DFT results

Al$_3$NAs$_2$ (I$\bar{4}$m2)
functional: PBE+D3(BJ)
lowest q = 0 optical phonon frequency ν$_{opt}$ (minus sign if imaginary): 77.30 cm-1

indium gallium aluminum nitride (In$_2$GaAlN$_4$) (P3m1)
functional: DFT-PBE
directionally averaged hole effective mass (harmonic mean): 0.242 m_0

antifluorite Mg$_2$Pb
functional: r2SCAN+D3(BJ)
average volume per atom: 26.0 Å3/atom
measured: volume 26.38 Å³/atom (293 K, diffraction)

MgCu2-type ScNi$_2$, +1% biaxial strain parallel to (001)
functional: DFT-r2SCAN
electronic DOS in a window of about ±0.2 eV centered on the Fermi energy: 0.697 states/eV per atom
E$_{strain}$: 1.664 meV atom⁻¹
mean biaxial stress (tension positive): 1.963 GPa

Fe3Co2Ni7 (P-4m2)
functional: revPBE
electronic DOS in a window of about ±0.4 eV centered on the Fermi energy: 0.747 states/eV per atom
spin polarisation near the Fermi level: -51.13 %
maximum site-projected spin moment: 2.814 μB

yttrium scandium gallium nitride (Y$_2$ScGaN$_4$) (P4mm)
functional: DFT (LDA)
average volume per atom: 12.3 Å3/atom

W2Ta3 (Fmmm), -2% uniaxial strain along [100]
functional: DFT-r2SCAN
electronic DOS in a window of about ±0.2 eV centered on the Fermi energy: 0.828 states/eV per atom
E$_{strain}$: 5.537 meV atom⁻¹
uniaxial tensile stress (negative in compression): -5.319 GPa

VW$_3$CN$_3$ (P3m1)
functional: DFT-PBEsol
electronic DOS in a window of about ±0.2 eV centered on the Fermi energy: 0.433 states/eV per atom

intermetallic Ru$_2$Co$_3$Ni$_3$ (P4mm)
functional: DFT-PBE
ρ$_{calc}$: 9.807 g/cm^3
avg. NN distance r$_{NN}$: 2.537 Å
lattice parameter along the a axis: 3.603 Å
lattice constant c: 7.238 Å
mean bond length between the Ru site and its 12 nearest neighbours: 2.552 Å

ordered NbAs$_{0.25}$P$_{0.75}$ (Cm), -0.8% biaxial strain parallel to (100)
functional: DFT-PBE
E$_{strain}$: 2.378 meV atom⁻¹
mean biaxial stress (tension positive): -2.784 GPa

Sn$_2$CO$_6$ (C222)
functional: DFT-HSE06
calculated E$_g$ (direct): 3.563 eV

Sn3Se5S, sheet, +2% biaxial strain in its plane
functional: PBE+D3(BJ)
remark: doubtful
IP: 6.33 eV

intermetallic LiPd (P$\bar{6}$m2)
functional: DFT-PBEsol
θ$_D$ from the mean sound velocity: 329.9 K

TaW3CN3 (Cm)
functional: DFT-PBE
electronic DOS in a window of about ±0.2 eV centered on the Fermi energy: 0.520 states/eV per atom

cesium cadmium bromide (Cs$_3$CdBr$_5$) (I4/mcm)
functional: DFT-PBEsol
CBM effective mass: 0.43 m_0

lead lanthanum titanium oxide (PbLa$_2$TiO$_6$) (R$\bar{3}$)
functional: SevenNet-l3i5 (machine-learned potential)
shear modulus (VRH average): 36.30 GPa
Hill-averaged Young's modulus: 95.60 GPa
elastic tensor component C$_{11}$: 182.9 GPa
elastic tensor component C$_{12}$: 95.68 GPa
elastic tensor component C$_{13}$: 36.61 GPa
elastic tensor component C$_{33}$: 119.0 GPa